{"formula": "O6Si2Sn", "sg": "C2", "xc": "DFT-PBEsol", "volume [Å³/atom]": 14.2}
{"formula": "Al4AsPSb2", "sg": "Pmm2", "xc": "PET-OMAD-S (machine-learned potential)", "volume [Å³/atom]": 25.1}
{"formula": "C4PbSi3", "sg": "P-43m", "xc": "GFN1-xTB (tight binding)", "volume [Å³/atom]": 12.4}
{"formula": "CsK3Cl2I2", "sg": "I4/mmm", "xc": "PET-OMAD-S (machine-learned potential)", "volume [Å³/atom]": 40.3}
{"formula": "CdCoO2", "sg": "R-3m", "xc": "MACE-MPA-0 (machine-learned potential)", "volume [Å³/atom]": 11.8}
{"formula": "Bh-ordered CoPt", "xc": "DFT-PBEsol", "volume [Å³/atom]": 13.1, "experimental value": "CoPt (P4/mmm): volume = 13.34 Å³/atom (diffraction)"}
{"formula": "ordered ZnS0.5Se0.5", "sg": "R3m", "xc": "PET-MAD-S 1.6 (machine-learned potential)", "volume [Å³/atom]": 21.1}
{"formula": "Co3Fe3NiPd2", "sg": "P31m", "xc": "DFT-PBEsol", "volume [Å³/atom]": 11.8}